DFT-HSE06 predicts that Sc3GaAl3Ge2 in P-62m (remark: doubtful: it includes the strain energy of another functional's geometry) has a ΔHf of -0.6 eV atom⁻¹.
DFT-HSE06 predicts that rhombohedral Ru2Cu in R32, #155 has a calculated bandgap of 0.0 eV.
HSE03 gives CdZnO2 in Pmn21 a calculated Eg^dir of 1.373 eV.
DFT-HSE06 predicts that monoclinic Ca2HfZrSbP3 in Pm, #6 has a calculated bandgap of 0.0 eV.
LAK gives monoclinic Mg2BN2Br in C2/c, #15 (at a pressure of 8 GPa) a V/N of 14 Å³/atom.
DFT-HSE06 gives MgGa2GeN4 in I-42m (on the lattice of MgAl2GeN4) a calculated bandgap of 3.8 eV.
PBEsol+D3(BJ) gives orthorhombic InSn in Fddd, #70 a density of states within about 0.4 eV of the Fermi energy of 0.500 states/eV per atom.
DFT-HSE06 gives tetragonal Al3P2Sb in I-4m2, #119 ((001) biaxial strain, ε = -2%) a calculated bandgap of 1.3 eV.
PET-OMAD-S (machine-learned potential) predicts that orthorhombic ZnPb3S2Se2 in Pmm2, #25 has a V/N of 25 Å³/atom.
DFT-r2SCAN predicts that hexagonal ZnTe in P6422, #181 has a ΔHf of -0.4 eV atom⁻¹. In the lab, ZnTe (F-43m) shows a formation enthalpy of -119.3 kJ/mol (298 K).
PET-OMat-S+D3(BJ) (machine-learned potential) predicts that tetragonal HgAg2SiTe4 in I-42m, #121 has a lowest q = 0 optical phonon frequency ν_opt (minus sign if imaginary) of 17.20 cm⁻¹, a direction-averaged lattice contribution to the thermal conductivity at 300 K of 0.462 W m⁻¹ K⁻¹, a lattice contribution to the thermal conductivity normal to the c axis at 300 K of 0.463 W m⁻¹ K⁻¹, a phonon thermal conductivity along the c-axis at 300 K of 0.460 W m⁻¹ K⁻¹ and an average lattice thermal conductivity of the isotopically pure crystal at 300 K of 0.463 W m⁻¹ K⁻¹.
N12 predicts that TaNb2TiN4 in P3m1 (on the lattice of TaNb2VN4) has a density of states within about 0.2 eV of the Fermi energy of 0.358 states/eV per atom.
HSEsol predicts that cubic Pd7Sb in Fm-3m, #225 has a Poisson's ratio (Voigt–Reuss–Hill average) of 0.429, an isotropic aggregate VP of 4.408 km s⁻¹, an isotropic aggregate VS of 1.552 km s⁻¹ and an elastic-constant Debye temperature TD of 213.1 K.
DFT-HSE06 gives CaPbCdO2Cl2 in Cm a calculated bandgap of 4.0 eV.
DFT-HSE06 predicts that orthorhombic NiZnAl in Imma, #74 has a V/N of 15 Å³/atom.
DFT (LDA) predicts that orthorhombic InAl2As3 in Imm2, #44 has a calculated Eg^dir of 1.050 eV.
BEEF-vdW predicts that cubic Rb2CaZnF6 in Fm-3m, #225 has a calculated bandgap of 5.8 eV.
DFT-r2SCAN gives orthorhombic Sr4NiPtCu2P4 in Imm2, #44 ((001) biaxial strain, ε = -2%) a lowest q = 0 optical phonon frequency ν_opt (minus sign if imaginary) of 81.85 cm⁻¹.
DFT-r2SCAN predicts that CoPdGe4 in R-3m (-2% biaxial strain in the (0001) plane) has a density of states within about 0.2 eV of the Fermi energy of 0.311 states/eV per atom and an average in-plane normal stress (+ tensile, − compressive) of -0.519 GPa.
MACE-MPA-0 (machine-learned potential) predicts that tetragonal FePd2Cu in P4/mmm, #123 has a single-crystal elastic constant C44 of 90.68 GPa, a Poisson's ratio (Voigt–Reuss–Hill average) of 0.335, an isotropic aggregate VP of 4.897 km s⁻¹, an isotropic aggregate VS of 2.440 km s⁻¹ and an elastic-constant Debye temperature TD of 339.0 K.
OFR2 predicts that LaAuPd2 in R3m has a density of states within about 0.2 eV of the Fermi energy of 0.529 states/eV per atom and a Fermi-surface average of vF of 4.494 10⁵ m/s.
PET-OMat-S (machine-learned potential) predicts that orthorhombic SnGe2N4 in Imma, #74 (remark: without LO-TO splitting) has an ω_max(Γ) of 734 cm⁻¹.
GAM predicts that NiCN2 in R-3m has a magnetic moment of 0.0 μB per atom.
DFT-PBEsol predicts that trigonal WTaAl10 in P312, #149 (remark: without LO-TO splitting) has an ω_max(Γ) of 396 cm⁻¹.
DFT (LDA) predicts that L12 Au3Cu ((110) biaxial strain, ε = -2%) has a V/N of 15 Å³/atom. Experiment gives unstrained Au3Cu (Pm-3m) a volume of 15.76 Å³/atom (diffraction).
DFT-PBEsol predicts that monoclinic MgCdZnSeS2 in C2, #5 has an average high-frequency dielectric constant of 5.785 and an orientationally averaged refractive index in the long-wavelength limit of 2.405.
HSE12 gives tetragonal Sc2GaAlN4 in P4/mmm, #123 a V/N of 10 Å³/atom.
DFT (LDA) gives tetragonal RhPtAl2 in P4/mmm, #123 a density of states within about 0.2 eV of the Fermi energy of 0.263 states/eV per atom and a Fermi-surface average of vF of 8.565 10⁵ m/s.
B3LYP gives rhombohedral InSbGeSe4 in R3m, #160 a calculated Eg^dir of 1.399 eV.
DFT-HSE06 predicts that ZrNb2W3 in P4/mmm (on the lattice of MoNb2W3) has a calculated bandgap of 0.0 eV.
DFT-HSE06 predicts that VGaO3 in R-3 (on the lattice of VAlO3) has a highest spin magnetic moment among all atomic sites of 1.610 μ_B.
DFT-r2SCAN predicts that rhombohedral Zr3TaC2N2 in R-3m, #166 ((0001) biaxial strain, ε = +3%) has a lowest q = 0 optical phonon frequency ν_opt (minus sign if imaginary) of 104.9 cm⁻¹.